Computed values

Sr2PVO6 [P4/mmm] was studied in MACE-MPA-0 (machine-learned potential), where its lowest optical phonon at the zone centre (negative if imaginary) equals -544.2 cm⁻¹.
Within DFT (r2SCAN), WMoS3Se [P3m1] is found to have a computed band gap of 0.85 eV.
When unstrained Nb3Sb (A15, Pm-3n) is measured, the band gap is 0 eV (a metal, no gap). A15 Nb3Sb (-3.6% biaxial strain in the (001) plane, other dimensions held) was studied in DFT-LDA, where its computed band gap equals 0.00 eV.
TaSiC2 [P63mc] was studied in MACE-MPA-0 (machine-learned potential), where its lowest optical phonon at the zone centre (negative if imaginary) equals 52.50 cm⁻¹.
In the lab, unstrained MoP (P-6m2) shows a highest zone-centre phonon of 409 cm⁻¹ (single crystal, Raman at room temperature). molybdenum monophosphide (MoP) [P63/mmc] (+2% biaxial strain in the (0001) plane) was studied in SevenNet-l3i5 (machine-learned potential) (remark: without LO-TO splitting), where its highest zone-center phonon equals 386 cm-1.
Within DFT (PBEsol), Pb3TiZr2O9 [Cmmm] is found to have a computed smallest direct gap of 2.490 eV.
ScLiSn [F-43m] was studied in LDA (VWN), where its density of states within about 0.2 eV of the Fermi level equals 0.206 states/eV per atom and its mean Fermi velocity equals 3.633 10⁵ m/s.
Within DFT (PBE), ZrTiSi2 [Cmmm] is found to have a density of states within about 0.2 eV of the Fermi level of 0.565 states/eV per atom.